RbAg3Te2 (C2/m) / r²SCAN / formation energy: -0.47 eV/atom
Fe2KGeN (Cmcm, no. 63) / r²SCAN / formation energy: 0.04 eV/atom
CsKO2H2 (P2_1, no. 4) / r2SCAN+rVV10 / formation energy: -1.46 eV/atom
NaCl-type CaTe / r²SCAN / formation energy: -1.92 eV/atom; vs measured: formation enthalpy -263.6 kJ/mol, or -1.366 eV/atom (B1, 298.15 K)
B2 MnNi (Pm-3m) / r²SCAN / formation energy: -0.29 eV/atom
Ca4HgO5 (calcium mercury oxide) (C2/m, no. 12) / r²SCAN / formation energy: -2.64 eV/atom
Sc4AsS3 (I4/mmm, no. 139) / r²SCAN / formation energy: -1.99 eV/atom
NaCu2TaS4 (sodium copper tantalum sulfide) (Ama2, no. 40) / r2SCANh / formation energy: -0.94 eV/atom
ZnMn6GeN2 (P4/mmm, no. 123) / r²SCAN / formation energy: -0.38 eV/atom
matlockite-type CaClF / r²SCAN / formation energy: -3.52 eV/atom
Ag2ZnGeTe4 (I-4) / r²SCAN / formation energy: -0.22 eV/atom
monoclinic K2TeBr6 (P21/c) / r2SCAN+rVV10 / formation energy: -1.16 eV/atom
TlAgCdTe3 (thallium silver cadmium telluride) (Cm, no. 8) / r2SCAN+rVV10 / formation energy: -0.24 eV/atom
B1 ThC / r²SCAN / formation energy: -0.41 eV/atom; vs measured: formation enthalpy -123.8 kJ/mol, or -0.6418 eV/atom (298 K, standard enthalpy of formation)
SrZrF6 (strontium zirconium fluoride) (Cmme, no. 67) / r²SCAN / formation energy: -4.16 eV/atom
Mn6SiB2 (Immm, no. 71) / r²SCAN / formation energy: -0.25 eV/atom